| Crystal | Space group | System | Theory | Remark | Result | experiment |
|---|---|---|---|---|---|---|
| Al₄RhCo₃ | #229 | - | DFT-PBE | - | density of states within about 0.2 eV of the Fermi level 0.410 states/eV per atom | - |
| SiH | P-3m1 | -3% biaxial strain in the (0001) plane, other dimensions held | DFT (LDA) | without LO-TO splitting | top optical phonon 2134 cm-1 | - |
| TaCo3 | Pm-3m | on the lattice of TaRu3 | PW91 | - | elastic constant C12 64.38 GPa; elastic constant C44 78.64 GPa; largest spin moment on one atom 0.783 μB; Poisson's ratio (Hill average) 0.240; longitudinal speed of sound in a polycrystal 3.924 km/s; transverse speed of sound in a polycrystal 2.295 km/s | - |
| GeGa₂Sb₂Te₇ | #164 | - | rev-vdW-DF2 | doubtful | density of states within about 0.4 eV of the Fermi level 0.301 states/eV per atom | - |
| AuAlO2 | R-3m | at 6 GPa | DFT-PBE | doubtful | density of states within about 0.2 eV of the Fermi level 0.042 states/eV per atom | - |
| ordered SnS₀.₅Se₀.₅ | #31 | under biaxial strain of +2% in the (010) plane, other dimensions fixed | HSEsol | - | theoretical band gap 1.3 eV | - |
| ZrHfN₂Br₂ | - | 2D sheet, uniaxial strain of +1.5% in the sheet plane, transverse to the shortest primitive vector | DFT (LDA) | - | mean electron mass 0.62 m_e | - |
| AlGa₂N₃ | #156 | +3% (0001) biaxial strain | PET-MAD-S 1.6 (machine-learned potential) | - | volume 12 Å³/atom | - |
| W2ZrC3 | P-3m1 | - | DFT-PBEsol | - | energy of formation -0.2 eV/atom | - |
| SnCSi₆ | #111 | - | MACE-MPA-0 (machine-learned potential) | - | lowest optical phonon at the zone centre (negative if imaginary) 95.73 cm⁻¹ | - |
| Sb₂RuFeO₆ | #146 | - | CHGNet 0.3.0 (machine-learned potential) | without LO-TO splitting | top optical phonon 557 cm-1 | - |
| Ti3Ag | Pm-3m | - | DFT (LDA) | - | volume 16 Å³/atom | Ti3Ag (P4/mmm): volume 17.31 Å³/atom (diffraction) |
| CoSi₂ | #191 | at 4 gigapascals | DFT-PBEsol | - | theoretical band gap 0.0 eV | - |
| InZnY | #74 | uniaxial strain ε = +3% along [010] | DFT-PBE | - | lattice constant a 5.543 Å; lattice constant b 6.141 Å; lattice constant c 8.019 Å; density 6.548 g/cm³; mean distance to the nearest neighbour 2.976 Å; shortest distance from In to its first shell of neighbours 2.880 Å | - |
| ordered Ge₁.₅Si₁.₅N₄ | #146 | -2.4% (0001) biaxial strain | HSE06@PBE | - | theoretical smallest direct gap 4.810 eV | - |
| TiZrPb₂O₆ | #123 | at 7.5 gigapascals | LAK | - | theoretical band gap 2.2 eV | - |
| Ge₃S₂Se | #71 | - | PET-OMat-S (machine-learned potential) | without LO-TO splitting | top optical phonon 193 cm-1 | - |
| AgLiB₂C₂ | #164 | - | DFT-PBE | - | energy of formation 0.0 eV/atom | - |
| Heusler MnCo₂Si | - | under +6.75% shear between [110] and [001] | WC | - | theoretical band gap 0.0 eV | unstrained MnCo2Si (full-Heusler, Fm-3m): band gap 0 eV (metallic, no gap) |
| RuSrO₂S | #123 | - | MACE-MPA-0 (machine-learned potential) | without LO-TO splitting | top optical phonon 447 cm-1 | - |
| TiN | #225 | constrained to the ZrN lattice | DFT-PBE | - | density of states within about 0.2 eV of the Fermi level 0.601 states/eV per atom; mean Fermi velocity 5.361 10⁵ m/s; shear modulus (Hill average) 80.63 GPa; Young's modulus (Hill average) 185.2 GPa; elastic constant C11 145.3 GPa; elastic constant C12 58.99 GPa | unstrained TiN (cubic, Fm-3m): shear modulus 192 GPa; unstrained TiN (rock-salt, Fm-3m): Young's modulus 466 GPa |
| MnCdTe₂ | #47 | - | DFT-PBEsol | - | largest spin moment on one atom 4.111 μB | - |
| AlB₂N₃ | #8 | at 2 gigapascals | DFT (LDA) | - | volume 9 Å³/atom | - |
| PtMg₂ | #180 | +2% (101̄0) biaxial strain | DFT-r2SCAN | - | density of states within about 0.4 eV of the Fermi level 0.342 states/eV per atom; energy relative to the unstrained cell 7.114 meV/atom; mean in-plane stress, positive in tension 3.012 GPa | - |
| ferroelectric NbLiO₃ | - | - | DFT-PBE | - | volume 11 Å³/atom | volume 10.63 Å³/atom (293 K, diffraction) |
| beta-V₂Zn₂O₇ | - | uniaxial strain ε = -3.6% along [100] | MACE-MPA-0+D3(BJ) (machine-learned potential) | - | volume 12 Å³/atom | unstrained V2Zn2O7 (C2/m): volume 12.71 Å³/atom (diffraction) |
| ordered Si₀.₅Ge₀.₅ | #187 | - | DFT-PBE | - | elastic constant C33 177.5 GPa; elastic constant C44 43.55 GPa | - |
| BaMnSO2 | P4/mmm | - | PET-OMat-S (machine-learned potential) | - | elastic Debye temperature 321.6 K | - |
| ZnHg₄S₂Te₃ | #160 | - | DFT-PBE | - | volume 31 Å³/atom | - |
| NbAlO₄ | #65 | - | SevenNet-l3i5 (machine-learned potential) | without LO-TO splitting | top optical phonon 769 cm-1 | - |
| Ga6AlAs7 | R3m | -3% uniaxial strain along [1-100] | PET-OMAD-S (machine-learned potential) | - | volume 22 Å³/atom | - |
| Ge5C7 | Cm | -1.5% biaxial strain in the (010) plane | PET-OMAD-S (machine-learned potential) | - | energy relative to the unstrained cell 3.644 meV/atom; mean in-plane stress, positive in tension -3.267 GPa | - |